Computed values

Formula  Symmetry  Case  lab value  Theory  Volume [Å³/atom]
ordered In0.75Al0.25As  R3m, no. 160  +0.8% [11-20] uniaxial strain  -  r²SCAN+D4  27
Ba2SrNa  Pmmm, no. 47  -  -  r²SCAN  57
ZrSe5  Cmcm, no. 63  -1.6% [001] uniaxial strain  -  r²SCAN+D3(BJ)-ATM  26
diamond-cubic Ge  Fd-3m  -  volume 22.64 Å³/atom (298 K, diffraction)  r²SCAN+D3(BJ)  23
Ba2MgF6  P-3m1  -  -  HSE06  14
MgAl8  I4/mmm, no. 139  -  -  PBEsol  17
beta-yttrium pyrosilicate  -  under biaxial strain of -2% in the (001) plane  unstrained Y2Si2O7 (C2/m): volume 12.91 Å³/atom (100 K, diffraction)  MACE-MPA-0 (machine-learned potential)  13
3R-tantalum disulfide  -  under biaxial strain of -1% in the (0001) plane  unstrained TaS2 (Fmm2): volume 35.06 Å³/atom (diffraction)  rVV10  20
2H-WS2  P63/mmc  +2.25% uniaxial strain along [11-20]  unstrained WS2 (P63/mmc): volume 17.68 Å³/atom (diffraction)  r²SCAN+D3(BJ)  18
ZrTa2MoSi2  Cm, no. 8  -  -  r²SCAN+SOC  16
K2AgOI  P4/mmm, no. 123  -  -  r²SCAN  26
IrNi  Pmmn, no. 59  -  -  HSE06  12
Ag2Te2Se  C2/m, no. 12  -  -  PBEsol  25
Cs2K2AuCl3  P4/mmm  -  -  r²SCAN  39
ZrCuIn  P63/mmc, no. 194  -  -  PET-OMAD-S (machine-learned potential)  18
SrGeF  R-3m, no. 166  -  -  HSE06  21
ordered CaAs0.25P2.75  P1, no. 1  under biaxial strain of -1% in the (100) plane  -  PBEsol  21
Sc2PS  C2/m, no. 12  -  -  PBEsol  18
TiWS2Te2  P-6m2, no. 187  -2% [11-20] uniaxial strain  -  r²SCAN+rVV10  22
HfVSe2Te2  P-6m2, no. 187  -  -  optB88-vdW  26
KAlO2  P-3m1  -  KAlO2 (Pbca): volume 14.35 Å³/atom (300 K, diffraction)  SevenNet-0 (machine-learned potential)  12
In3BP4  R3m, no. 160  -  -  HSE06  22
Rb3LuCl6  R-3, no. 148  -  -  PBEsol  34
ordered Ga0.5Al0.5Te0.5S0.5  P3m1, no. 156  under biaxial strain of -1.6% in the (0001) plane  -  r²SCAN+rVV10  26